Computed values

[PBE+U] tetragonal CsRb2Mn2F7 in No. 139: maximum site-projected spin moment = 4.660 μ_B
[MACE-MPA-0 (machine-learned potential)] tetragonal TiTaC2 in No. 123, uniaxially strained by -1% along [100]: strain energy E_s = 1.748 meV atom⁻¹, σ (uniaxial, tension positive) = -5.271 GPa
[PW91] tetragonal ScBiO2Se in No. 107: orientationally averaged effective hole mass (harmonic average) = 0.469 m_0
[DFT (PBE)] Li6Pb5Al in P3m1, on the lattice of Li6In5Al: average DOS within approximately ±0.4 eV of the Fermi level = 0.285 states/eV per atom
[r2SCAN meta-GGA] KBBF (KBe2BO3F2) in R32: electron band mass = 0.59 m_0
[DFT (PBE)] CuPt-ordered In0.5Ga0.5Sb in No. 160, -1.5% biaxial strain parallel to (0001) (remark: without LO-TO splitting): ω_max(Γ) = 199 1/cm
[DFT (PBE)] tetragonal NaAuO in No. 123: calculated density = 7.942 g/cm³, mean NN distance = 2.188 Å, length of lattice vector a = 3.461 Å
[Tersoff (force field)] 21R-carborundum: volume = 10.4 Å³/atom; vs experiment: SiC (P3m1): volume = 10.35 Å³/atom (diffraction)
[PET-OMat-S (machine-learned potential)] rhombohedral PbCdSeTe in No. 160, +2.4% biaxial strain parallel to (10-10): strain energy E_s = 2.340 meV atom⁻¹, mean in-plane stress σ_∥ (positive = tensile) = -1.096 GPa
[DFT (PBEsol)] rhombohedral Li4NCl in No. 166, -2% biaxial strain parallel to (0001): strain energy E_s = 4.329 meV atom⁻¹, mean in-plane stress σ_∥ (positive = tensile) = -2.559 GPa
[DFT (PBEsol)] orthorhombic SrCaTi2O6 in No. 25: calculated density = 4.515 g/cm³, mean NN distance = 2.021 Å, length of lattice vector a = 3.862 Å, cell length b = 7.718 Å, c = 3.942 Å, average Sr-site bond length (12 nearest neighbors) = 2.766 Å
[GLLB-SC] hexagonal ordered W0.5Mo0.5Se2 in No. 187, +2.4% biaxial strain parallel to (0001): orientationally averaged effective hole mass (harmonic average) = 0.794 m_0
[DFT (PBEsol)] tetragonal barium metatitanate in No. 99, applied [110]–[001] shear of +5.4% (remark: without LO-TO splitting): ω_max(Γ) = 555 1/cm; vs experiment: unstrained BaTiO3 (P4mm): highest zone-centre phonon = 515 cm⁻¹ (single crystal, Raman)
[DFT (PBEsol)] HfGeSi2O8 in Cmm2: orientationally averaged effective hole mass (harmonic average) = 1.644 m_0, Voigt–Reuss–Hill shear modulus = 147.9 GPa, aggregate Young's modulus Y (VRH) = 371.2 GPa
[revTPSS] orthorhombic ZrTaTi2Si4 in No. 25, P = 6 GPa: average DOS within approximately ±0.2 eV of the Fermi level = 0.511 states/eV per atom
[DFT (PBEsol)] cubic elemental rhodium in No. 225: B_0 = 292 GPa; vs experiment: bulk modulus = 270.4 GPa (300 K)